Calculated properties

monoclinic ordered Ga0.5Al1.5O3 [Cm, No. 8] | HSEsol | theoretical lowest direct bandgap 5.97 eV | theoretical Eg^SOC 5.80 eV | mass per unit volume 4.35 g/cm3 | energy above the convex hull of competing phases 27 meV per atom; vs experiment: Ga0.5Al1.5O3 (alloy, R-3c): band gap 7.88 eV (film, XPS energy-loss onset)
orthorhombic VBiO2F6 [Amm2, No. 38] | HSE | theoretical lowest direct bandgap 3.61 eV | theoretical Eg^SOC 3.42 eV
monoclinic BeRb2SiTe2Se2 [C2/c, No. 15] | HSE | theoretical lowest direct bandgap 2.86 eV
Cs4PbSnGe2 [I-4] | HSE | theoretical lowest direct bandgap 1.16 eV | theoretical Eg^SOC 1.05 eV
monoclinic AlCuGe2N4 [Pc, No. 7] | HSE | theoretical lowest direct bandgap 2.47 eV | theoretical Eg^SOC 2.46 eV
rhombohedral YCsTe2 [R-3m, No. 166] | r²SCAN+rVV10 | theoretical lowest direct bandgap 2.31 eV
LiSrCaMg2AlN4 [C2/m] | HSE | theoretical lowest direct bandgap 2.73 eV | theoretical Eg^SOC 2.73 eV
orthorhombic In3Sc3Se4S2 [Cmcm, No. 63] | HSE | theoretical lowest direct bandgap 0.97 eV | theoretical Eg^SOC 0.95 eV